First-principles data

As measured, La (P63/mmc) has a volume of 37.42 Å³/atom (diffraction). vdW-DF-cx gives dhcp La in P63/mmc a volume of 34 Å³ per atom.